We ran DFT (LDA) on ZnSc$_4$As$_4$S (space group R3m, No. 160) and found that its formation energy is -0.8 eV atom⁻¹.
We ran DFT (PBEsol) on RbAgO$_2$ (space group Cmcm, No. 63) and found that its ε(0) is 7.
We ran PET-OMat-S (machine-learned potential) on K$_2$CaZrS$_4$ (space group P2/m, No. 10) and found that its formation energy is -1.7 eV atom⁻¹.
We ran HISS on ordered Sr$_2$Cd$_{0.5}$Hg$_{0.5}$As$_2$ (space group Cm, No. 8) and found that its theoretical band gap E$_g$ is 1.1 eV.
When Ni2AgZn (space group P4/mmm) (at 6 GPa) is calculated with DFT (r2SCAN), the lattice parameter c is 6.179 angstrom, the crystal density is 9.890 g/cm^3, the average nearest-neighbor distance ⟨d$_{NN}$⟩ is 2.467 angstrom and the mean bond length between the Ni site and its 12 nearest neighbours is 2.611 angstrom.
When cubic double perovskite Sr$_2$AlNbO$_6$ (-0.8% uniaxial strain along [110]) is calculated with DFT (PBEsol), the mean atomic volume is 12 Å³ per atom.
When Co$_2$Ni$_3$Ag (space group P4/mmm, No. 123) is calculated with PBEsol+DMFT, the maximum dynamically screened moment of a d shell in the paramagnetic state is 1.295 Bohr magnetons, the instantaneous d-shell moment (maximum over sites) is 1.755 Bohr magnetons and the quasiparticle mass renormalisation is 3.089.
When Sr$_3$PtO$_4$ (space group I4/mmm, No. 139) is calculated with MACE-MPA-0 (machine-learned potential), the bulk modulus K is 91 GPa.
When rutile SnO2 (space group P42/mnm) (-0.75% biaxial strain in the (100) plane) is calculated with DFT (r2SCAN) (remark: without LO-TO splitting), the highest Γ-point phonon frequency is 770 cm⁻¹. Experimentally, unstrained SnO2 (rutile, P42/mnm) has a highest zone-centre phonon of 776 cm⁻¹ (B2g Raman).
When MgYScHfO$_6$ (space group R3, No. 146) (-2.4% biaxial strain in the (0001) plane) is calculated with DFT (PBEsol), the ε(0) is 16.
When InGa2Al3Se3S3 (space group P31m) is calculated with HSE06+D3, the maximum zone-centre phonon frequency ω$_{max}$ of the modelled cell is 426.3 cm⁻¹ and the alloy formation enthalpy from the P3m1 parent compounds GaAlSeS and InAlSeS is 1.267 meV atom⁻¹.
When CaTi$_2$Ga$_4$ (space group I4/mmm, No. 139) is calculated with PET-OMAD-S (machine-learned potential), the softest optical mode frequency at q = 0 (negative if unstable) is 106.8 cm⁻¹.
We ran DFT (r2SCAN) on Ta$_2$NiAl$_3$ (space group P6$_3$/mmc, No. 194) (at 20 GPa) and found that its electronic DOS in a window of about ±0.4 eV centered on the Fermi energy is 0.365 states/eV per atom.
When MgZn$_2$SSe$_2$ (space group I$\bar{4}$m2, No. 119) (+2% biaxial strain in the (100) plane) is calculated with hybrid DFT (HSE06), the theoretical band gap E$_g$ is 2.8 eV.
When Yb2AgRu3Si4 (space group C222) is calculated with DFT (r2SCAN), the mean nearest-neighbour (NN) distance of silver for a coordination number of 4 is 2.509 angstrom.
When ordered Ir$_2$Ge$_{0.5}$Si$_{0.5}$ (space group P4mm, No. 99) is calculated with hybrid DFT (HSE06), the theoretical band gap E$_g$ is 0.0 eV.
We ran PET-OMAD-S (machine-learned potential) on MgAg$_2$SnS$_4$ (space group I$\bar{4}$2m, No. 121) and found that its elastic stiffness constant C$_{44}$ is 24.93 GPa, its Poisson's ratio from the Hill-averaged bulk and shear moduli is 0.360, its polycrystalline longitudinal sound velocity is 4.292 km/s, its S-wave velocity of the polycrystalline material is 2.008 km/s and its Debye temperature from elastic constants is 235.9 K.
We ran hybrid DFT (HSE06) on RaSrPd$_2$O$_6$ (space group P3m1, No. 156) and found that its formation energy is -1.4 eV atom⁻¹.
We ran DFT (PBEsol) on KRb3Sr4BiAs3 (space group I4mm) and found that its harmonic average of the effective mass of holes over crystal directions is 0.855 mₑ, its maximum zone-centre phonon frequency ω$_{max}$ of the modelled cell is 160.1 cm⁻¹ and its alloy formation enthalpy from the I4mm parent compounds KRb$_3$Sr$_4$Bi$_4$ and KRb$_3$Sr$_4$As$_4$ is 8.616 meV atom⁻¹.
We ran r2SCAN0 on Ga5P4Sb (space group I-4m2) and found that its mean atomic volume is 22 Å³ per atom.
We ran r2SCAN-L on SiO$_2$ (space group Ibam, No. 72) and found that its mean atomic volume is 13 Å³ per atom. In experiments on SiO2 (P3221), the volume is 12.55 Å³/atom (diffraction).
When InB$_3$Sb$_2$As$_2$ (space group Amm2, No. 38) (-3% biaxial strain in the (001) plane) is calculated with DFT (r2SCAN), the softest optical mode frequency at q = 0 (negative if unstable) is 30.16 cm⁻¹.
We ran DFT (r2SCAN) on Ge$_8$SiC (space group Imm2, No. 44) (-1.2% biaxial strain in the (001) plane) and found that its mean atomic volume is 20 Å³ per atom.
We ran DFT (LDA) on C15 TiCo$_2$ (+3% biaxial strain in the (110) plane) and found that its theoretical band gap E$_g$ is 0.0 eV.
We ran M05-2X on GaAl$_2$BP$_4$ (space group R3m, No. 160) and found that its theoretical band gap E$_g$ is 3.9 eV.
When BaAl$_2$Ge$_2$ (space group I4/mmm, No. 139) is calculated with WC, the theoretical band gap E$_g$ is 0.0 eV.
When CaLaRu$_2$Sn$_2$ (space group P4mm, No. 99) is calculated with rev-vdW-DF2, the softest optical mode frequency at q = 0 (negative if unstable) is 76.73 cm⁻¹.
When ordered Ga$_{0.25}$Al$_{0.75}$Sb (space group P$\bar{4}$m2, No. 115) is calculated with DFT (PBEsol), the theoretical E$_g$ (direct) is 0.829 eV.
We ran DFT (PBEsol) on NbWCN (space group I4$_1$md, No. 109) and found that its electronic DOS in a window of about ±0.2 eV centered on the Fermi energy is 0.495 states/eV per atom.
We ran rVV10 on Sb$_4$S$_5$ (space group P2$_1$, No. 4) (at 2 GPa) and found that its mean atomic volume is 27 Å³ per atom.
We ran optB86b-vdW on ZrSnSSe3 (space group Cm) (remark: doubtful: it includes the strain energy of another functional's geometry) and found that its formation energy is -0.9 eV atom⁻¹.
We ran r2SCAN+D3(BJ) on 1T-SnSe$_2$ (space group P$\bar{3}$m1, No. 164) (+1.5% uniaxial strain along [1-100]) and found that its mean strain normal to the load axis is -0.423 %.